{"formula": "ScInGaN3", "sg": "P3m1", "case": "+1.5% uniaxial strain along [0001]", "xc": "TM", "cell volume per atom [Å^3/atom]": 11.3}
{"formula": "AgPdZn3", "sg": "C2/c", "case": "external pressure of 5 GPa", "xc": "GGA-PBEsol", "minimum optical phonon frequency ω_min at the Γ point (imaginary modes negative) [cm^-1]": 52.17}
{"formula": "CuNiRhTi", "sg": "Pmmm", "case": "with the lattice vectors of HfRhNiCu", "xc": "OFR2", "magnetic moment per atom [Bohr magnetons per atom]": 0.00}
{"formula": "cubic barium disilicide", "case": "-2% (111) biaxial strain", "lab value": "unstrained BaSi2 (P-3m1): volume 25.20 Å³/atom (diffraction)", "xc": "HISS", "cell volume per atom [Å^3/atom]": 24.3}
{"formula": "Sn2Hf3SSe9", "sg": "P3m1", "xc": "HSE", "calculated band gap [eV]": 1.06}
{"formula": "RuScSr2O6", "sg": "Fm-3m", "case": "with the lattice vectors of Ba2ScRuO6", "xc": "PBEsol+DMFT", "maximum PM-phase persistent d-shell moment [μ_B]": 2.351, "largest instantaneous d-shell magnetic moment [μ_B]": 2.667}
{"formula": "Pb2ZrTiO6 (PZT 50/50)", "sg": "Cm", "case": "under biaxial strain of -4.5% in the (010) plane, other dimensions fixed", "xc": "LDA", "calculated Eg^dir [eV]": 2.179}
{"formula": "CuNi2Co", "sg": "P4/mmm", "xc": "r²SCAN", "cell volume per atom [Å^3/atom]": 10.8}
{"formula": "NiMgO2", "sg": "Pmmm", "case": "uniaxial [001] strain of -4.5%", "xc": "GGA-PBEsol", "calculated band gap [eV]": 0.68}
{"formula": "WCaSr2O6", "sg": "C2/m", "xc": "r²SCAN", "heat of formation [eV per atom]": -3.05}
{"formula": "GaCuLa", "sg": "Imm2", "case": "with the lattice vectors of LaPdGa", "xc": "HSE", "electronic density of states near the Fermi level (within about 0.4 eV) [states/eV per atom]": 0.441}
{"formula": "chalcopyrite silver aluminium sulfide", "lab value": "band gap 3.19 eV (the energy of the direct band-edge exciton, at 300 K, by thermoreflectance spectroscopy, on a single crystal)", "xc": "r2SCANh+SOC", "calculated band gap [eV]": 3.18}
{"formula": "SrCa2As2", "sg": "P-3m1", "xc": "GGA-PBEsol", "effective mass of electrons [m₀]": 0.66}
{"formula": "MnNbTa", "sg": "Imma", "xc": "MACE-MPA-0 (machine-learned potential)", "cell volume per atom [Å^3/atom]": 15.8}
{"formula": "GaTlF6", "sg": "R-3", "xc": "r²SCAN", "static εr": 7.5}
{"formula": "ZrSi", "sg": "F-43m", "lab value": "ZrSi (B27, Pnma): band gap 0 eV (metallic, no gap)", "xc": "HSE", "calculated band gap [eV]": 0.44}
{"formula": "AlGaSc2N4", "sg": "P3m1", "xc": "PET-OMAD-S (machine-learned potential)", "elastic stiffness c44 [GPa]": 58.51, "ν_VRH": 0.332, "longitudinal wave speed cL in a polycrystal [km s⁻¹]": 7.708, "speed of sound (shear waves, polycrystal) [km s⁻¹]": 3.869, "θD^el [K]": 556.8}
{"formula": "MgKRbGeO4", "sg": "I-4", "xc": "HSE", "remark": "doubtful: it includes the strain energy of another functional's geometry", "mixing energy relative to K2MgGeO4 and Rb2MgGeO4 in the I-4 structure [meV/atom]": 9.940}
{"formula": "Mo2Hf2C3N", "sg": "Pmmm", "xc": "GGA-PBEsol", "bulk modulus B [GPa]": 281}
{"formula": "CdLi2Cl2Br2", "sg": "Cmmm", "xc": "PET-MAD-S 1.6 (machine-learned potential)", "heat of formation [eV per atom]": -1.66}
{"formula": "YCsO2", "sg": "R-3m", "xc": "SG4", "minimum optical phonon frequency ω_min at the Γ point (imaginary modes negative) [cm^-1]": 54.33}
{"formula": "RhNi3Ta2", "sg": "R-3m", "xc": "LDA", "cell volume per atom [Å^3/atom]": 12.9}
{"formula": "CuAgBa", "sg": "P-6m2", "xc": "r²SCAN", "ρλ perpendicular to the c-axis [10⁻¹⁶ Ω m²]": 18.99, "ρλ along the c-axis [10⁻¹⁶ Ω m²]": 30.72}
{"formula": "Au2HPS4", "sg": "P1", "xc": "r2SCAN+D3(BJ)", "static εr": 6.7}